First-principles data

DFT (r2SCAN) gives L21 Ni2MnSb a net spin moment of 1.1 μB/atom. Experimentally, it has a saturation moment per atom of 0.825 μB.
DFT (r2SCAN) gives Co3Si (P6_3/mmc) a net spin moment of 1.0 μB/atom.
DFT (r2SCAN) gives B3 LiCl a net spin moment of 0.0 μB/atom.
DFT (r2SCAN) gives Co7Si3 (R-3m) a net spin moment of 0.9 μB/atom.
DFT (r2SCAN) predicts that LiF has a net spin moment of 0.0 μB/atom.
DFT (r2SCAN) gives Mn5Ni2GaSn (P3m1) (remark: the magnetic order is undecided) a net spin moment of 0.0 μB/atom.
DFT (r2SCAN) predicts that Co2MnSe3 (I-4m2) has a net spin moment of 0.0 μB/atom.
DFT (r2SCAN) gives CsCoF3 (R-3m) a net spin moment of 0.0 μB/atom.
DFT (r2SCAN) predicts that BaAl2O4 (I-4) has a net spin moment of 0.0 μB/atom.
DFT (r2SCAN) predicts that LaMnSiF (P4/nbm) has a net spin moment of 0.0 μB/atom.
DFT (r2SCAN) gives NiFeN (P4/mmm) a net spin moment of 1.0 μB/atom.
DFT (r2SCAN) gives MnCoB (P4/mbm) a net spin moment of 1.5 μB/atom.
DFT (r2SCAN) predicts that NaMn2GaO4 (Pc) has a net spin moment of 0.0 μB/atom.
DFT (r2SCAN) gives KCoO2 (I-42d) a net spin moment of 0.0 μB/atom.
DFT (r2SCAN) gives SrTc2O6 (P4_2/mnm) a net spin moment of 0.0 μB/atom.
r²SCAN+U gives NaFeO2 (I-42d) a net spin moment of 0.0 μB/atom. When NaFeO2 (R-3m) is measured, the saturation moment per atom is 1.25 μB (in a saturating field, pulsed-field magnetization to 25 T).
DFT (r2SCAN) predicts that Mn4Ir2TlTe2 (I4/mmm) has a net spin moment of 0.0 μB/atom.
DFT (r2SCAN) predicts that half-Heusler MnNiAs has a net spin moment of 1.3 μB/atom.
DFT (r2SCAN) predicts that MnNiZn (P-4m2) (remark: the magnetic order is undecided) has a net spin moment of 1.4 μB/atom.
DFT (r2SCAN) gives Ag6Mo2O7IF3 (P3m1) a net spin moment of 0.0 μB/atom.
DFT (r2SCAN) gives AlOF (P4/mmm) a net spin moment of 0.0 μB/atom.
DFT (r2SCAN) predicts that Sc2Ni6B (Fm-3m) (remark: the magnetic order is undecided) has a net spin moment of 0.1 μB/atom.
r²SCAN+U gives KMnCl2 (P4/mmm) a net spin moment of 0.0 μB/atom.
DFT (r2SCAN) gives KLi2F3 (Immm) a net spin moment of 0.0 μB/atom.